ScZrN (P$\bar{6}$m2)
functional: DFT (r2SCAN)
cell length a: 3.192 Å
c lattice constant: 10.85 Å
density: 5.208 g/cm^3
mean nearest-neighbour (NN) spacing: 2.374 Å

La$_2$CoAuC (P4/mmm)
functional: DFT (r2SCAN)
cell length a: 5.370 Å
c lattice constant: 3.631 Å
density: 8.655 g/cm^3
mean nearest-neighbour (NN) spacing: 2.448 Å

delafossite ScCuO2 (R-3m), +4.5% biaxial strain in the (0001) plane
functional: hybrid DFT (HSE06)
cell length a: 3.374 Å
c lattice constant: 16.72 Å
density: 4.245 g/cm^3
mean nearest-neighbour (NN) spacing: 1.915 Å
shortest bond length from Sc to its first coordination sphere: 2.170 Å
longest Sc–neighbour distance in the first coordination sphere: 2.170 Å
experiment: unstrained ScCuO2 (delafossite, R-3m): a = 3.22, c = 17.099 Å

NpCuPO (P4/nmm), +2.4% axial strain in the [001] direction
functional: DFT-PBEsol
cell length a: 3.685 Å
c lattice constant: 8.258 Å
density: 10.29 g/cm^3
mean nearest-neighbour (NN) spacing: 2.312 Å
shortest bond length from O to its first coordination sphere: 2.271 Å
longest O–neighbour distance in the first coordination sphere: 2.271 Å
experiment: unstrained NpCuPO (P4/nmm): a = 3.773, c = 8.189 Å (100 K, diffraction)

Sc$_4$RhCo$_2$Hg (R$\bar{3}$m), (0001) in-plane biaxial strain of +2.4%
functional: DFT-PBEsol
cell length a: 4.640 Å
c lattice constant: 21.95 Å
density: 7.318 g/cm^3
mean nearest-neighbour (NN) spacing: 2.639 Å
shortest bond length from Hg to its first coordination sphere: 2.859 Å
longest Hg–neighbour distance in the first coordination sphere: 3.261 Å

In$_3$GaSb$_4$ (I$\bar{4}$2m), +2% axial strain in the [110] direction
functional: DFT (r2SCAN)
cell length a: 6.519 Å
c lattice constant: 25.51 Å
density: 5.524 g/cm^3
mean nearest-neighbour (NN) spacing: 2.744 Å
shortest bond length from Sb to its first coordination sphere: 2.682 Å
longest Sb–neighbour distance in the first coordination sphere: 2.862 Å

MgAg$_2$TeSe$_4$ (Imma)
functional: DFT (r2SCAN)
cell length a: 7.919 Å
unit-cell edge length b: 8.025 Å
c lattice constant: 11.27 Å
density: 6.338 g/cm^3
mean nearest-neighbour (NN) spacing: 2.783 Å
shortest bond length from Se to its first coordination sphere: 2.749 Å

S$_2$As$_2$O$_9$ (P2$_1$/c)
functional: r²SCAN+D3(BJ)
cell length a: 6.705 Å
unit-cell edge length b: 6.592 Å
c lattice constant: 16.26 Å
density: 3.315 g/cm^3
mean nearest-neighbour (NN) spacing: 1.542 Å
lattice parameter β (conventional cell): 93.36 degrees